hcp Pd (space group P6₃/mmc) by PET-MAD-S 1.6 (machine-learned potential) => V/N 15 Å^3/atom [expt.: Pd (Fm-3m): volume 14.71 Å³/atom (diffraction)]
CsKSiF6 (space group F-43m), +1.5% uniaxial strain along [110] by PET-OMAD-S (machine-learned potential) => elastic strain energy 0.161 meV per atom, uniaxial stress σ (positive in tension) 0.196 GPa
Y₆ScAlN₈ (space group C2/m), -1% biaxial strain in the (001) plane by DFT-PBE (remark: doubtful: the gap is so narrow that the bands may be crossed or inverted) => calculated E_gap 0.1 eV
ordered Mg₀.₅Zn₀.₅O (space group R3̄m), -2.4% biaxial strain in the (0001) plane by DFT-PBEsol (remark: without LO-TO splitting) => top zone-centre optical mode 558 cm^-1